Calculated properties

* zinc-blende ZnSe: DFT-PBEsol (remark: without LO-TO splitting) highest Γ-point phonon frequency 210 cm-1; vs observed: highest zone-centre phonon 207 cm⁻¹ (zincblende, Raman scattering)
* hexagonal NbC (P$\bar{6}$m2, #187), at the lattice parameters of NbN: DFT-r2SCAN density of states N(E) averaged over approximately E$_F$ ± 0.2 eV 0.690 states/eV per atom, average Fermi velocity 4.242 10⁵ m/s, directionally averaged bare plasma frequency 5.821 eV, intraband plasma frequency ω$_p$ (E ∥ ab) 5.867 eV, c-axis Drude plasma frequency 5.727 eV, (ρλ)_avg over directions 6.936 10⁻¹⁶ Ω m²
* rutile RuO$_2$: PET-OMAD-S (machine-learned potential) atomic volume 10.3 Å^3/atom; vs observed: volume 10.45 Å³/atom (diffraction)
* bcc Na: DFT-PBE atomic volume 36.3 Å^3/atom; vs observed: volume 37.71 Å³/atom (5 K, diffraction)
* IrRhAl2 (P4/mmm), 1 + 1 superlattice: DFT-PBEsol formation energy -1.01 eV per atom
* HgTe (F-43m): DFT-PBEsol atomic volume 34.7 Å^3/atom; vs observed: volume 33.85 Å³/atom (diffraction)
* GeSiC2 (P-4m2): DFT-r2SCAN formation energy -0.02 eV per atom
* TiNbSi (P3m1): DFT-PBEsol elastic stiffness constant C$_{44}$ 49.76 GPa, directionally averaged bare plasma frequency 4.519 eV, intraband plasma frequency ω$_p$ (E ∥ ab) 4.524 eV, c-axis Drude plasma frequency 4.510 eV, (ρλ)_avg over directions 10.44 10⁻¹⁶ Ω m², basal-plane ρλ 10.16 10⁻¹⁶ Ω m²
* rutile-type IrO$_2$, ε$_{biax}$ = +1.2% in the (001) plane: DFT-PBEsol density of states N(E) averaged over approximately E$_F$ ± 0.2 eV 0.485 states/eV per atom, directionally averaged bare plasma frequency 3.879 eV, intraband plasma frequency ω$_p$ (E ∥ ab) 4.197 eV, c-axis Drude plasma frequency 3.147 eV, (ρλ)_avg over directions 12.03 10⁻¹⁶ Ω m², basal-plane ρλ 10.71 10⁻¹⁶ Ω m²
* cubic MgCu$_2$Ge (Fm$\bar{3}$m, #225): DFT (LDA) density of states N(E) averaged over approximately E$_F$ ± 0.2 eV 0.245 states/eV per atom, average Fermi velocity 7.664 10⁵ m/s
* rhombohedral CaCN$_2$ (R$\bar{3}$m, #166): SevenNet-l3i5 (machine-learned potential) atomic volume 14.9 Å^3/atom; vs observed: volume 14.54 Å³/atom (diffraction)
* CsCl-type PdCu, +2.4% biaxial strain in (001), no Poisson relaxation: DFT-PBEsol (remark: without LO-TO splitting) highest Γ-point phonon frequency 202 cm-1
* tetragonal InAl$_2$BN$_4$ (P$\bar{4}$2m, #111): DFT-PBEsol elastic stiffness constant C$_{13}$ 155.0 GPa, elastic stiffness constant C$_{33}$ 307.6 GPa, elastic stiffness constant C$_{44}$ 155.8 GPa, VRH Poisson's ratio 0.264, empirically estimated Vickers hardness 17.74 GPa, polycrystalline longitudinal sound velocity 8.746 km/s
* cubic LuLi (Pm$\bar{3}$m, #221), at the lattice parameters of LuAu: DFT-PBEsol (remark: doubtful) polycrystalline transverse sound velocity 1.871 km/s, Debye temperature derived from elastic moduli 224.5 K
* monoclinic B$_4$P$_3$N (Cm, #8): GFN1-xTB (tight binding) directionally averaged hole effective mass (harmonic mean) 0.351 m0, Voigt–Reuss–Hill shear modulus 138.4 GPa, E$_{Hill}$ 333.0 GPa, ω$_{max}$(Γ) of the simulation cell 890.8 cm-1, enthalpy of mixing ΔH$_{mix}$ from the P63mc end members BN and BP 320.4 meV atom⁻¹, VRH Poisson's ratio 0.203
* C15 ZrZn$_2$ (Fd$\bar{3}$m, #227), uniaxially strained by -3% along [001]: PET-MAD-S 1.6 (machine-learned potential) atomic volume 16.1 Å^3/atom; vs observed: unstrained ZrZn2 (Fd-3m): volume 16.86 Å³/atom (diffraction)
* rhombohedral VNbCN (R3m, #160): DFT-PBEsol atomic volume 9.8 Å^3/atom
* Al2AsSb (P-4m2): PET-OMat-S (machine-learned potential) (remark: doubtful) direction-averaged lattice contribution to the thermal conductivity at 300 K 37.74 W/m·K, κ$_{ph}$(300 K) perpendicular to the c axis 39.73 W/m·K, lattice thermal conductivity parallel to c (300 K) 33.76 W/m·K, isotropic average of the lattice thermal conductivity tensor at 300 K in the absence of isotopic disorder 38.38 W/m·K
* YScN2 (P3m1): DFT-PBEsol formation energy -1.79 eV per atom
* cubic diamond (C), uniaxially strained by +1.6% along [001]: GFN1-xTB (tight binding) lowest zone-center optical phonon frequency (negative if imaginary) 1303 cm-1
* hexagonal AlNbC$_2$ (P$\bar{6}$m2, #187): PET-OMAD-S (machine-learned potential) formation energy 0.15 eV per atom
* hexagonal MgB$_2$ (P6/mmm, #191), at the lattice parameters of YB$_2$: DFT-PBEsol mean distance to the closest neighbouring atom 2.156 angstrom, average Mg-site bond length (12 nearest neighbors) 2.688 angstrom
* VNbCB (P3m1): AM05 atomic volume 10.2 Å^3/atom
* tetragonal BaCu$_2$Se$_2$ (I4/mmm, #139), ε$_{biax}$ = -1% in the (001) plane: DFT-r2SCAN computed energy band gap 0.68 eV; vs observed: unstrained BaCu2Se2 (Pnma): band gap 1.63 eV (diffuse reflectance)
* zinc-blende CdSe (F$\bar{4}$3m, #216), ε$_{biax}$ = -1% in the (001) plane: DFT-PBE directionally averaged hole effective mass (harmonic mean) 0.158 m0, total energy per atom referenced to zero strain 0.633 meV atom⁻¹, average of the two in-plane principal stresses (tension taken as positive) -0.355 GPa; vs observed: unstrained CdSe (P63mc): hole mass 0.6 m_e (density-of-states)
* In3GaP4 (P-43m): PET-OMAD-S (machine-learned potential) polycrystalline longitudinal sound velocity 4.868 km/s, polycrystalline transverse sound velocity 2.635 km/s, Debye temperature derived from elastic moduli 303.4 K
* D022 NbAl3 (I4/mmm): PBE+rVV10L atomic volume 15.9 Å^3/atom
* zircon-type HfSiO$_4$: PET-MAD-S 1.6+D3(BJ) (machine-learned potential) atomic volume 10.7 Å^3/atom; vs observed: volume 10.73 Å³/atom (diffraction)
* orthorhombic MgTe (Cmc2$_1$, #36): PET-OMAD-S (machine-learned potential) Voigt–Reuss–Hill shear modulus 11.45 GPa, E$_{Hill}$ 31.09 GPa, ω$_{max}$(Γ) of the simulation cell 273.5 cm-1, VRH Poisson's ratio 0.357, polycrystalline longitudinal sound velocity 3.694 km/s, polycrystalline transverse sound velocity 1.740 km/s
* trigonal Al$_3$PAs$_2$ (P3m1, #156): GW (G0W0 from PBE) computed energy band gap 1.98 eV
* MgO (Fm-3m), -2.4% biaxial strain in the (111) plane: LAK computed energy band gap 6.28 eV; vs observed: unstrained MgO (Fm-3m): band gap 7.8 eV
* rock-salt PbSe (Fm$\bar{3}$m, #225): DFT-PBE Voigt–Reuss–Hill shear modulus 26.70 GPa, E$_{Hill}$ 67.27 GPa, elastic stiffness constant C$_{11}$ 113.4 GPa, elastic stiffness constant C$_{12}$ 13.32 GPa, elastic stiffness constant C$_{44}$ 17.05 GPa, VRH Poisson's ratio 0.260; vs observed: shear modulus 25.3 GPa (300 K, ultrasonic pulse-echo), Young's modulus 64.8 GPa, C11 123.7 GPa (300 K), C12 19.3 GPa (rock salt, 298 K), C44 15.9 GPa (300 K), Poisson's ratio 0.29 (300 K, ultrasonic pulse-echo)